In the lab, YbAs (Fm-3m) shows a = 5.698 Å (NaCl type). Within r2SCAN meta-GGA, rock-salt ytterbium arsenide is found to have a unit-cell edge length a of 5.776 Å. Experiment gives K2CuNbS4 (Fddd) a volume of 26.50 Å³/atom (diffraction). K2CuNbS4 [Fddd] was studied in DFT-LDA, where its cell volume per atom equals 23.8 Å^3/atom. As measured, RuSc (Pm-3m) has a = 3.203 Å (experimental lattice constant quoted from earlier work). Within optB88-vdW, B2 RuSc is found to have a unit-cell edge length a of 3.198 Å. Within r2SCAN meta-GGA, scheelite-type lead(II) molybdate is found to have a crystal cohesive energy of 5.26 eV/atom. In experiments on BiSI (Pnma), the band gap is 1.5 eV (powder, room-temperature diffuse reflectance). Within r2SCAN meta-GGA, demicheleite-(I) (BiSI) [Pnma] is found to have a theoretical Eg of 2.17 eV. Within PBE0, monoclinic BaTe4O9 [C2/c] is found to have a theoretical Eg^dir of 5.23 eV. Measurements on Sr2Si5N8 (Pmn21) find an optical gap of 4.4 eV (approximate, reflection spectrum). orthorhombic Sr2Si5N8 [Pmn2_1] (based on the r2SCAN crystal structure) was studied in QSGW, where its theoretical Eg equals 6.04 eV. stannite CCoTS (based on the r2SCAN crystal structure) was studied in r²SCANh, where its theoretical Eg^dir equals 1.46 eV. Measurements on Al2Ca (Fd-3m) find a volume of 21.49 Å³/atom (diffraction). Within RPBE, C15 Al2Ca [Fd-3m] is found to have a cell volume per atom of 22.1 Å^3/atom. orthorhombic strontium hafnate [Pnma] was studied in revPBE, where its cell volume per atom equals 14.2 Å^3/atom. As measured, BiOI (P4/nmm) has a band gap of 1.89 eV. tetragonal BiOI [P4/nmm] was studied in HSEsol, where its theoretical Eg equals 2.32 eV. As measured, CdMoTeO6 (P-421m) has a = 5.286 Å (tetragonal). Within PBE+D3, CdMoTeO6 [P-421m] (remark: D3 may have made this false) is found to have a unit-cell edge length a of 5.298 Å and a c lattice constant of 9.084 Å. tetragonal cerium dicarbide was studied in LAK (remark: in its own antiferromagnetic order), where its magnetization M equals 0.00 μB/atom. dioptase (CuSiO3·H2O) was studied in r2SCAN meta-GGA, where its m_spin(Cu) equals 0.70 Bohr magnetons. In experiments on CdFe2O4 (Fd-3m), the band gap is 2.3 eV (n-type). Within r²SCANh, cadmium ferrite (CdFe2O4) is found to have a theoretical Eg of 2.82 eV. In experiments on CaIrO3 (Cmcm), the saturation moment per atom is 0.008 μB (polycrystal, 5 K, SQUID magnetometry). CaIrO3 [Cmcm] was studied in r²SCAN+rVV10 (remark: in its own antiferromagnetic order), where its magnetization M equals 0.00 μB/atom.